PBEsol predicts that the (112̄0) surface plane of intermetallic V₃Mo₂ [R3̄m, no. 166] (6.3 Å thick layer) has a theoretical band gap E_g of 0.00 eV.

HSE06 predicts that the (101̄0) surface plane of intermetallic MgRh₂ [P6₃/mmc, no. 194] (8.8 Å thick layer) has a theoretical band gap E_g of 0.00 eV.

r²SCAN predicts that intermetallic Hf₄ZrAl [P6̄, no. 174] has a theoretical band gap E_g of 0.00 eV.

vdW-DF3-opt1 predicts that intermetallic V₂NiCu [P4/mmm, no. 123] has a theoretical band gap E_g of 0.00 eV.

PBEsol+D3 predicts that ordered Cd₀.₅Zn₀.₅O [C2/m, no. 12] (remark: doubtful: the gap is so narrow that the bands may be crossed or inverted) has a theoretical band gap E_g of 0.07 eV.

optB86b-vdW gives intermetallic TiCu₃ [P6₃/mmc, no. 194] a theoretical band gap E_g of 0.00 eV.

HSEsol gives the (101̄0) surface plane of CsNiI₃ (cesium nickel iodide) [P6₃/mmc, no. 194] (20.5 Å thick layer) (remark: not the ground state) a theoretical band gap E_g of 2.37 eV. Experiment gives bulk CsNiI3 (P63/mmc) an optical gap of 1.47 eV (powder, diffuse reflectance).

HSE06 predicts that the (112̄0) surface plane of intermetallic Ru₂PtAg [R3m, no. 160] (4.1 Å thick layer) has a theoretical band gap E_g of 0.00 eV.

HSE06 predicts that intermetallic CaMgAuIn [C2/m, no. 12] has a theoretical band gap E_g of 0.00 eV.

HISS+SOC predicts that the (010) surface plane of Rb₄Au₂O (rubidium gold oxide) [C2/m, no. 12] (10.8 Å thick layer) has a theoretical band gap E_g of 1.68 eV.

HSE06 predicts that the (100) surface plane of intermetallic VNi₅ [Cmmm, no. 65] (3.5 Å thick layer) has a theoretical band gap E_g of 0.00 eV.

TM gives Sc₃AgRh₂Ge₃ (scandium silver rhodium germanide) [Amm2, no. 38] a theoretical band gap E_g of 0.00 eV.

PBEsol predicts that Hf₃TiCr₂Si₄ (hafnium titanium chromium silicide) [Amm2, no. 38] has a theoretical band gap E_g of 0.00 eV.

HSE06 predicts that the (101̄0) surface plane of intermetallic Ru₃Co₂ [P3̄m1, no. 164] (6.8 Å thick layer) has a theoretical band gap E_g of 0.00 eV.

r2SCAN+SOC gives the (001) surface plane of intermetallic V₁₁Ru [Immm, no. 71] (6.2 Å thick layer) a theoretical band gap E_g of 0.00 eV.

PBEsol gives the (110) surface plane of intermetallic Cu₈In [I4/mmm, no. 139] (11.0 Å thick layer) a theoretical band gap E_g of 0.00 eV.

HSE06 predicts that intermetallic Mg₅Au₃ [I4/mcm, no. 140] has a theoretical band gap E_g of 0.00 eV.

AM05 predicts that Ir2P3N [P21] has a theoretical band gap E_g of 0.49 eV.

SOGGA gives the (001) surface of NaCdSbS3 [C2/c] (16.5 Å film) a theoretical band gap E_g of 1.39 eV.

HISS gives the (100) surface plane of K1 Rb1 S4 Sb2 [C2, no. 5] (15.2 Å thick layer) a theoretical band gap E_g of 2.75 eV.

mBEEF predicts that LaScPd2Ga2 [P-3m1] has a theoretical band gap E_g of 0.00 eV.

HSE06 predicts that the (11-20) surface of Zr2Ni3CuGa2 [P3m1] (10.2 Å film) has a theoretical band gap E_g of 0.00 eV.

optB88-vdW gives the (110) surface plane of intermetallic MgRuNiAl [F4̄3m, no. 216] (8.4 Å thick layer) a theoretical band gap E_g of 0.00 eV.

HSE03 gives the (110) surface of BaCoTaO5 [C2/c] (10.6 Å film) a theoretical band gap E_g of 2.75 eV.

HSE06 predicts that the (010) surface of Ta2SnO6 [C2/m] (7.7 Å film) has a theoretical band gap E_g of 3.68 eV.

HISS gives a slab model of the (110) surface of Co₂AlSi (cobalt aluminum silicide) (about 8 Å thick, orientation given in the ordered crystal's axes, with gallium in place of the outermost aluminum) a theoretical band gap E_g of 0.00 eV.

HSE06 predicts that Cu2SiTe3 [Fdd2] has a theoretical band gap E_g of 0.79 eV.

HSE06 predicts that the (100) surface plane of CaCoSi (calcium cobalt silicide) [P4/nmm, no. 129] (17.4 Å thick layer) has a theoretical band gap E_g of 0.00 eV.

PBEsol gives the (110) surface plane of intermetallic MgW₄Ir₅ [P4/mmm, no. 123] (3.9 Å thick layer) a theoretical band gap E_g of 0.00 eV.

WC predicts that the (311) surface plane of intermetallic IrSn₂ [Fm3̄m, no. 225] (7.7 Å thick layer) has a theoretical band gap E_g of 0.00 eV. In the lab, bulk IrSn2 (Fm-3m) shows a band gap of 0 eV (a metal, no gap).

HSE06 gives Ca1 Ge1 Ir2 Si1 [P4/nmm, no. 129] a theoretical band gap E_g of 0.00 eV.

r²SCAN predicts that Ge1 Mg4 O8 Si1 [P3m1, no. 156] has a theoretical band gap E_g of 4.80 eV.